Computed values

Compound & Space group & Case & Method & Remark & Result & experiment \\
\hline
Pd2Th5 & C2/c & - & r2SCAN meta-GGA & - & bulk modulus 70 GPa & - \\
orthorhombic calcium zirconate(100) slab & Pnma & - & r2SCAN+U & - & ionization energy 6.13 eV & - \\
InCu4Sc & F-43m & - & r2SCAN meta-GGA & - & bulk modulus 128 GPa & - \\
Cu4PtZr(111) slab & F-43m & - & r2SCAN+rVV10 & - & surface energy 2.23 J/m2 & - \\
A-site-ordered perovskite Ru4Cu3SrO12(100) slab & - & slab: large & RPBE & - & adsorption energy of S by RPBE 0.13 eV & - \\
Al3Y2Si & Pmm2 & - & r2SCAN meta-GGA & - & net moment 0.00 μB/atom & - \\
SnAg5Mg2(112) slab & P4/mmm & - & r2SCAN meta-GGA & - & adsorption energy of whole H2O in r2SCAN -0.68 eV & - \\
In3GeO6(110) slab & Cmc2_1 & - & r2SCAN meta-GGA & - & ionization energy 5.63 eV & - \\
VBi3O7 & P-1 & - & r2SCAN meta-GGA & - & volume 15.6 Å³/atom & - \\
SmNaO2 & R-3m & - & HSE06 hybrid DFT & 4f levels left out & calculated band gap 5.67 eV & - \\
Ta2Te(001) slab & P4/nmm & - & r2SCAN+D4 & - & work function 3.74 eV & - \\
scheelite strontium tungstate & I4_1/a & - & r2SCAN meta-GGA & - & volume 14.7 Å³/atom & - \\
1T-silicon ditelluride & - & - & r2SCAN+D4 & - & net moment 0.00 μB/atom & - \\
Ir16CoHf15La8 & P-4m2 & - & r2SCAN meta-GGA & - & bulk modulus 136 GPa & - \\
Cu8Ge3 & P2_1/m & - & r2SCAN+rVV10 & - & calculated band gap 0.00 eV & - \\
Mg2GeO4 & Fd-3m & - & r2SCAN meta-GGA & - & shear modulus 109 GPa; Young's modulus 271 GPa & shear modulus = 110 GPa (spinel, single crystal, 298 K) \\
SnZnMgO4(211) slab & P4_322 & - & r2SCAN meta-GGA & may be polar & surface energy 1.68 J/m2 & - \\
CaPtZn2 & Pnma & (011) surface & RPBE & - & adsorption energy of C by RPBE 3.23 eV & - \\
RhCoAs & Pnma & - & r2SCAN meta-GGA & - & volume 12.9 Å³/atom & volume = 12.99 Å³/atom (diffraction) \\
Ga2Zr2Sc(110) slab & P4/mbm & - & r2SCAN meta-GGA & - & surface energy 1.89 J/m2 & - \\
Be2CdSe3 & Fdd2 & Bi_{Se} defect & the study of a defect (r2SCAN, against HSE06's band edges, with one trapped carrier's self-interaction removed) & - & defect's formation energy in mid-gap, under the growth that favours it 1.87 eV; defect's formation energy in mid-gap on its cheapest site, under the growth that favours it 1.84 eV & - \\
VTa9O25 & I-4 & - & an optimally tuned hybrid (PBE-based, with a spin-orbit correction) & - & calculated excess of the least direct gap over the band gap, by the optimally tuned hybrid 0.10 eV & - \\
Nb2W3Mo2 & I4/mmm & - & r2SCAN, from the Fermi surface & - & mean plasma frequency 6.81 eV & - \\
P2Te2O9 & Cc & - & HSE06 hybrid DFT & - & calculated least direct gap 5.19 eV; calculated band gap with spin-orbit coupling 5.03 eV & band gap = 4.3 eV \\